Simulation summary

At the hybrid DFT (HSE06) level, AlBeGaSe₄ (space group I-4) ((001) biaxial strain, ε = -0.8%) shows a theoretical direct band gap of 2.849 eV, a ΔE vs. the undeformed cell of 0.744 meV atom⁻¹ and a mean in-plane stress (negative in compression) of -0.669 GPa.
At the r²SCANh level, zinc-blende Si₀.₅Ge₀.₅ (space group F-43m) (at a pressure of 4.5 GPa) shows a theoretical direct band gap of 3.214 eV.
At the HSE12s+SOC level, ordered In₀.₅Al₀.₅As₀.₂₅Sb₀.₇₅ (space group Pmm2) shows a theoretical direct band gap of 0.812 eV.
According to hybrid DFT (HSE06), Al2AsSb (space group C222) has a theoretical direct band gap of 1.744 eV.
According to HISS+SOC, CoKSe₂ (space group R3m) has a theoretical direct band gap of 2.481 eV.
According to WC, Ba₂O₆SeSr (space group Fm-3m) has a theoretical direct band gap of 2.653 eV.
At the PBEsol+D3(BJ) level, ordered Mg₀.₅Cd₀.₅S₀.₅Te₀.₅ (space group P3m1) (-0.5% strain applied along the [0001] axis) shows a theoretical direct band gap of 0.683 eV.
According to GW (G0W0@PBE), SrSnS2 (space group R-3m) has a theoretical direct band gap of 1.980 eV.
At the r²SCAN0+SOC level, ordered Mg₀.₇₅Cd₀.₂₅S₀.₂₅Se₀.₂₅Te₀.₅ (space group Cm) shows a theoretical direct band gap of 3.169 eV.
According to hybrid DFT (HSE06), FLaSe (space group R-3m) has a theoretical direct band gap of 3.414 eV. Experimentally, FLaSe (P4/nmm) has a band gap of 2.3 eV (powder, diffuse reflectance).
At the hybrid DFT (HSE06) level, BLiMgN₂ (space group I-4m2) shows a theoretical direct band gap of 4.728 eV.
According to DFT (r2SCAN), Ca₂LaO₆Ta (space group C2/m) ([100]–[010] shear strain: +3.38%) has a theoretical direct band gap of 4.156 eV.
At the hybrid DFT (HSE06) level, ordered In₀.₄Ga₀.₄Al₀.₂P (space group I-4m2) (in the unit cell of In₂Ga₂AlAs₅) shows a theoretical direct band gap of 1.460 eV.
According to evGW0@r²SCAN, AgBO₂ (space group Cc) has a theoretical direct band gap of 3.584 eV.
According to r²SCAN+D3(BJ), CsMgAgO2 (space group Cmme) has a theoretical direct band gap of 1.857 eV.
According to DD-RSH-CAM, CsIO₃ (space group R3m) has a theoretical direct band gap of 6.191 eV. When it is measured, the band gap is 4.2 eV (powder).
At the HSE06+D3(BJ) level, HfS₆TiZr (space group P3m1) (+1.5% strain applied along the [11-20] axis) shows a theoretical direct band gap of 0.998 eV, a ΔE vs. the undeformed cell of 2.053 meV atom⁻¹ and a uniaxial stress (+ tensile, − compressive) of 2.145 GPa.
According to DD-r²SCANH, rock-salt BaO (space group Fm-3m) (-0.5% biaxial strain in the (110) plane) has a theoretical direct band gap of 4.114 eV. Experiment gives unstrained BaO (NaCl type, Fm-3m) a smallest direct gap of 3.98 eV (single crystal, 2 K, direct gap at X point).
According to vdW-DF, KTaF6 (space group P42/mcm) (on the lattice of AgTaF6) has a theoretical direct band gap of 6.496 eV.
According to hybrid DFT (HSE06), CGe₃Si₆Sn₂ (space group C2) (under biaxial strain of +1.6% in the (001) plane, other dimensions fixed) has a theoretical direct band gap of 0.458 eV.
At the hybrid DFT (HSE06) level, ordered InP₀.₂₅As₀.₂₅Sb₀.₅ (space group Pmm2) shows a theoretical direct band gap of 0.309 eV.
According to r²SCAN0, As₂BaMg₂ (space group I4/mmm) has a theoretical direct band gap of 2.610 eV.
At the TASK level, beta-GaSe shows a theoretical direct band gap of 2.248 eV. As measured, it has a smallest direct gap of 1.97 eV (powder, diffuse reflectance).
At the r²SCAN+SOC level, AlAs₆In₅ (space group P3m1) shows a theoretical direct band gap of 0.285 eV.